Computed values

formula; space group; system; expt.; theory; remark; result
HfMnPd6; P4/mmm; -; -; LDA; -; bulk modulus 210 GPa
Gd2S3-type yttrium oxide; Pnma, no. 62; ε_[010] = -2%, uniaxial; unstrained Y2O3 (Ia-3): volume 14.91 Å³/atom (diffraction); GGA-PBEsol; -; volume per atom 12.4 A^3/atom
KPbBr3 (potassium lead tribromide); Pnma, no. 62; -; -; HSE06@PBE; -; calculated band gap 4.13 eV
strontium scandium silver telluride (SrScAgTe3); Cmcm, no. 63; -; -; GGA-PBEsol; -; "shear modulus (VRH average) 20.41 GPa; modulus of elasticity (Hill average) 53.08 GPa; Poisson's ratio from the Hill-averaged bulk and shear moduli 0.300; aggregate compressional wave velocity VP 3.396 km s⁻¹; transverse sound velocity vt of the polycrystalline aggregate 1.814 km s⁻¹"
MgY2Te4; R-3m; on the lattice of MgBi2Te4; -; GW (G₀W₀@r2SCAN); -; calculated smallest valence-to-conduction band gap at the same k-point 2.847 eV
C14N2H6SeS; P1, no. 1; at 4.5 gigapascals; -; rVV10; -; wavenumber of the lowest-lying optical phonon at the Brillouin zone centre (negative if imaginary) 64.25 cm⁻¹
RuNi3Pt2 intermetallic; P3m1, no. 156; -; -; PET-OMat-S (machine-learned potential); -; "single-crystal elastic constant C44 70.28 GPa; Poisson's ratio from the Hill-averaged bulk and shear moduli 0.323; aggregate compressional wave velocity VP 4.988 km s⁻¹; transverse sound velocity vt of the polycrystalline aggregate 2.550 km s⁻¹; elastic-constant Debye temperature TD 360.1 K"
LuSc3Ru6Ni2; R3m; -; -; SOGGA11; -; mean density of states in a window of roughly ±0.4 eV centred on EF 0.895 states/eV per atom
SrZnO2; R-3m; -; -; GGA-PBEsol; -; "hole effective mass (harmonic mean over directions) 1.321 m_e; shear modulus (VRH average) 14.63 GPa; modulus of elasticity (Hill average) 40.81 GPa; single-crystal elastic constant C11 83.76 GPa; single-crystal elastic constant C12 35.47 GPa"
cesium potassium thallium chloride (CsK2TlCl4); P2/m, no. 10; +1.5% (010) biaxial strain, out-of-plane dimension fixed; -; GGA-PBEsol; -; electron effective mass 0.67 m_e
PtPdNi2SiGe3; Pm, no. 6; ε_[001] = -1.6%, uniaxial; -; GGA-PBEsol; -; volume per atom 14.2 A^3/atom
MgCl2 (magnesium chloride); -; two-dimensional crystal, ε_biax = +1% in plane; -; GW (G₀W₀@r2SCAN); doubtful; calculated smallest valence-to-conduction band gap at the same k-point 10.02 eV
SiGe; P-6m2, no. 187; -; -; GGA-PBEsol; -; volume per atom 21.2 A^3/atom
Bi2O2Se (bismuth oxyselenide); I4/mmm, no. 139; ε_[100] = -1.6%, uniaxial; unstrained Bi2O2Se (I4/mmm): volume 18.49 Å³/atom (diffraction); HSE06; -; volume per atom 18.3 A^3/atom
Pt4S6SeTe; P3m1, no. 156; -; -; MS-B86bl; -; mean density of states in a window of roughly ±0.4 eV centred on EF 0.162 states/eV per atom
HfTiCSi; R3m; -; -; MACE-MPA-0 (machine-learned potential); -; formation energy from the elements -0.72 eV/atom
Mn3AlTe6; Pm; at 1.5 GPa; -; SevenNet-0 (machine-learned potential); -; volume per atom 27.4 A^3/atom
Sn2ZrPbO6; P4mm; at 5 GPa; -; HSE12; -; calculated band gap 3.03 eV
FePtPdCu intermetallic; I-4m2, no. 119; -; -; vdW-DF2; -; "mean density of states in a window of roughly ±0.2 eV centred on EF 0.556 states/eV per atom; average vF 4.087 10⁵ m/s; spin polarization P close to the Fermi level -51.83 %; largest local magnetic moment (spin contribution) 3.140 Bohr magnetons"
thortveitite-type chromium(II) diphosphate; -; -; -; HSE06; -; largest local magnetic moment (spin contribution) 3.721 Bohr magnetons
scheelite zirconium germanate; -; [100], [001] shear strain component = +2.25%; -; HSE06; -; "average nearest-neighbor distance ⟨dNN⟩ 1.828 Å; shortest O nearest-neighbour distance 1.766 Å; longest O–neighbour distance in the first coordination sphere 1.768 Å"
CH6N3O4Re; P-1; -; volume 10.30 Å³/atom (100 K, diffraction); PET-OMat-S+D3(BJ) (machine-learned potential); -; volume per atom 10.3 A^3/atom
RhSn2 intermetallic; Cmce, no. 64; under uniaxial strain of +2% in the [100] direction, other dimensions fixed; -; OFR2; doubtful: the average over energy may be far from the value at the Fermi level itself, and can even change the other way; mean density of states in a window of roughly ±0.4 eV centred on EF 0.385 states/eV per atom
GdCoAl5 intermetallic; P4/mmm, no. 123; -; -; PET-OMat-S (machine-learned potential); -; formation energy from the elements -0.46 eV/atom
Cr2VNb2N5; P-1; P-1 order; -; MACE-MPA-0 (machine-learned potential); -; bulk modulus 240 GPa
scandium lead oxide (Sc3PbO); Pm-3m, no. 221; -; -; SCAN; -; volume per atom 17.8 A^3/atom
Fe5Ga intermetallic; P4/mmm, no. 123; -; -; LDA (VWN); -; "mean density of states in a window of roughly ±0.2 eV centred on EF 0.975 states/eV per atom; spin polarization P close to the Fermi level -24.99 %; largest local magnetic moment (spin contribution) 2.473 Bohr magnetons"
In5GaP3Sb3; P3m1, no. 156; -; -; r²SCAN; -; "cell parameter a 4.351 Å; cell parameter along the c axis 21.42 Å; crystallographic density Dx 5.211 g/cc; average nearest-neighbor distance ⟨dNN⟩ 2.582 Å"
Be3ZnS3Te; Pm, no. 6; -; -; MACE-MPA-0 (machine-learned potential); -; bulk modulus 61 GPa
MgSnBi2 intermetallic; P4/mmm, no. 123; -; -; PET-OMat-S (machine-learned potential); -; formation energy from the elements 0.03 eV/atom
K3SeF; Pm-3m, no. 221; at the lattice parameters of K3TeF; -; PBEsol+D3(BJ); -; "single-crystal elastic constant C44 11.61 GPa; Poisson's ratio from the Hill-averaged bulk and shear moduli 0.196; aggregate compressional wave velocity VP 3.821 km s⁻¹; transverse sound velocity vt of the polycrystalline aggregate 2.349 km s⁻¹; elastic-constant Debye temperature TD 258.5 K"
Ni5Al3 intermetallic; P3m1, no. 156; -; -; PET-OMat-S (machine-learned potential); -; bulk modulus 146 GPa